DFT results

V3Zn (space group Cmmm); r2SCAN; V/N 13.4 A^3/atom
Ba3In4O9 (barium indium oxide) (space group R32); r2SCAN; bulk modulus B 121 GPa
Zr7SnO8Se8 (space group R3); r²SCANh; net magnetic moment μ 0.00 μB per atom
Y8Ge3Te4Se (space group R-3m); r²SCAN+rVV10; net magnetic moment μ 0.00 μB per atom
Cd3BeSe4 (cadmium beryllium selenide) (space group P-43m); HSE06; calculated minimum direct band gap 2.07 eV; calculated band gap including spin-orbit coupling 1.94 eV
SnB2O3F2 (10-12) (space group P31m); r2SCAN; surface energy per unit area 0.49 J/m²
YIrGa3 intermetallic (space group Pm-3m); r2SCAN; net magnetic moment μ 0.00 μB per atom
Ba7Al4Ge9 (barium aluminum germanide) (space group Fmm2); r2SCAN; average formation energy E_f for a vacancy set 0.93 eV
CuC2H4SI (space group P4/n); DD-r²SCANH with spin-orbit coupling; calculated bandgap energy 3.51 eV
Sc3Tc intermetallic (space group P63/mmc); r²SCAN+rVV10; V/N 19.8 A^3/atom
vysotskite (PdS) (space group P42/m), Ti substituting for Pd (Ti_Pd); a hydrogen-like model (on r²SCAN's band mass) (remark: a hydrogen-like estimate); donor energy level below the bottom of the conduction band 0.02 eV; ionisation energy of the defect's deepest level with respect to the closer band edge 0.07 eV
Os3Pt intermetallic (space group I4/mmm); r2SCAN; formation energy per atom 0.21 eV per atom
CuPbAs (copper lead arsenide) (space group P-6m2); r2SCAN; formation energy per atom -0.04 eV per atom
SrPd3O4 (strontium palladium oxide) (space group Pm-3n); r2SCAN; V/N 12.5 A^3/atom; vs experimental value: volume 12.36 Å³/atom (diffraction)
MnP-type PdSi; PBEsol; formation energy per atom -0.63 eV per atom; vs experimental value: formation enthalpy -54 kJ/mol
Sr6Bi3O2 (space group I4/mmm); r²SCAN+rVV10; elongation of the Wulff shape 1; flatness of the minimum-surface-energy crystal shape 1.486; surface area fraction of the dominant form on the equilibrium crystal shape 38 %; area-weighted mean surface energy from the Wulff construction 0.59 J/m²; E_form (5 nm NP) -1.626 eV per atom; sphericity of the Wulff shape 0.89
RuTe8S7O32 (space group P1); r2SCAN; shear modulus of elasticity 16 GPa; Young's modulus E 40 GPa
Li12Cd6In intermetallic (space group R-3), (21-31)-oriented surface; r2SCAN; surface energy per unit area 0.68 J/m²
stannite CuZn2GaS4; the study of doping limits (r²SCAN+rVV10, against HSE06's band edges); E_pin(p-type) − E_VBM 0.35 eV; n-type Fermi-level pinning position below the conduction band edge 0.91 eV; lower of the n-type and p-type doping limits 0.35 eV
Y2Cu2Ag (space group Cmmm), neutral Cu vacancy, Cu-rich; r²SCAN+rVV10; formation energy 0.76 eV
Na2ZnCl4 (sodium zinc chloride) (space group Pnma); G0W0@r²SCAN (with r²SCAN's spin-orbit coupling added); smallest direct bandgap in single-shot GW (G₀W₀) with spin–orbit effects 7.97 eV; calculated G0W0+SOC direct–fundamental gap difference 0.00 eV
Sc4In2O9 (space group P-3c1); r2SCAN; elongation of the Wulff shape 1; flatness of the minimum-surface-energy crystal shape 1.01; surface area fraction of the dominant form on the equilibrium crystal shape 56 %; area-weighted mean surface energy from the Wulff construction 1.44 J/m²; E_form (5 nm NP) -3.003 eV per atom; sphericity of the Wulff shape 0.93
Sc2NpO6 (scandium neptunium oxide) (space group P321); r2SCAN; crystallographic density Dx 6.16 g cm⁻³; signed distance to the hull of all other phases (positive above) 39 meV per atom; atomisation energy per atom 6.74 eV per atom
As2TeSe2 (space group R-3m); the study of doping limits (r²SCAN+rVV10, against HSE06's band edges); E_pin(p-type) − E_VBM 0.49 eV